DFT results

Q: What does PBE give for Y4P2S3 in P-6m2?
A: The volume is 24.8 Å³ per atom.

Q: What does PBEsol give for ZrTi3Si4 in Pmc21 (Pmc21 order with 30% unlike pairs)?
A: The volume is 15.3 Å³ per atom.

Q: What does GFN1-xTB (tight binding) give for rock-salt AgCl in Fm-3m?
A: The volume is 21.7 Å³ per atom.
As measured, it has a volume of 21.33 Å³/atom (diffraction).

Q: What does PBE give for CdHgS2 in P3m1?
A: The volume is 26.5 Å³ per atom.

Q: What does PBE give for Sr$_2$OTe in R$\bar{3}$m?
A: The volume is 26.5 Å³ per atom.

Q: What does PET-OMAD-S (machine-learned potential) give for AgCu5Al2 in R-3m?
A: The volume is 12.7 Å³ per atom.

Task: estimate the GFN1-xTB (tight binding) result for ordered AlP$_{0.2}$As$_{0.8}$ in R3m.
Answer: volume 21.6 Å³ per atom

Task: estimate the GFN1-xTB (tight binding) result for Ti$_3$SiO$_4$ in Imm2.
Answer: volume 9.3 Å³ per atom

Q: What does PBE give for Y$_3$InN$_4$ in R$\bar{3}$m (biaxial ε$_∥$ = -1.2%, (0001) plane)?
A: The volume is 14.0 Å³ per atom.

Q: What does Tersoff (force field) give for low quartz (silicon(IV) oxide) (biaxial ε$_∥$ = -1%, (0001) plane)?
A: The volume is 13.6 Å³ per atom.
Experiment gives unstrained SiO2 (P3221) a volume of 12.54 Å³/atom (diffraction).

Q: What does PET-MAD-S 1.6 (machine-learned potential) give for WSiC$_2$ in P6$_3$mc (biaxial ε$_∥$ = -3.6%, (10$\bar{1}$0) plane)?
A: The volume is 11.0 Å³ per atom.

Task: estimate the PET-MAD-S 1.6 (machine-learned potential) result for thortveitite-type indium pyrosilicate.
Answer: volume 12.0 Å³ per atom
As measured, it has a volume of 11.89 Å³/atom (300 K, diffraction).

Q: What does r2SCAN+rVV10 give for ZnSnO3 in R3m (+1.2% biaxial strain in the (0001) plane)?
A: The volume is 11.8 Å³ per atom.

Q: What does PBE give for InAl3Sb4 in Amm2?
A: The volume is 31.8 Å³ per atom.

Task: estimate the r²SCAN result for lanthanum aluminium oxide in I4/mcm.
Answer: volume 10.9 Å³ per atom
Experimentally, LaAlO3 (Pm-3m) has a volume of 11.11 Å³/atom (diffraction).

Task: estimate the PBEsol result for ordered Sc$_{0.25}$Ga$_{0.25}$Al$_{0.5}$N in P$\bar{4}$2m (external pressure of 10 GPa).
Answer: volume 11.0 Å³ per atom

Q: What does rev-vdW-DF2 give for ordered W$_{0.5}$Mo$_{0.5}$Te$_2$ in P$\bar{3}$m1?
A: The volume is 25.4 Å³ per atom.

Q: What does PET-MAD-S 1.6 (machine-learned potential) give for AgTlTe$_2$ in I$\bar{4}$m2?
A: The volume is 29.5 Å³ per atom.
Experiment gives it a volume of 29.23 Å³/atom (diffraction).

Task: estimate the PET-OMAD-S (machine-learned potential) result for ordered Ge$_{0.0625}$Si$_{0.9375}$ in Amm2 (biaxial ε$_∥$ = -0.8%, (010) plane).
Answer: volume 20.0 Å³ per atom

Task: estimate the PBE result for FeCo$_9$ in Amm2 (external pressure of 1.5 GPa).
Answer: volume 10.9 Å³ per atom

Q: What does r²SCAN give for ZnTe in F-43m?
A: The volume is 28.6 Å³ per atom.
Measurements on it find a volume of 28.22 Å³/atom (diffraction).

Q: What does PBE give for PdAu$_2$InSn in P3m1?
A: The volume is 21.6 Å³ per atom.

Q: What does PBEsol+D3(BJ) give for Ga$_2$Al$_4$PAs$_5$ in P3m1?
A: The volume is 22.0 Å³ per atom.

Task: estimate the PET-OMAD-S+D3(BJ) (machine-learned potential) result for lithium bromide in Pm$\bar{3}$m.
Answer: volume 19.7 Å³ per atom
In experiments on LiBr (Fm-3m), the volume is 20.81 Å³/atom (diffraction).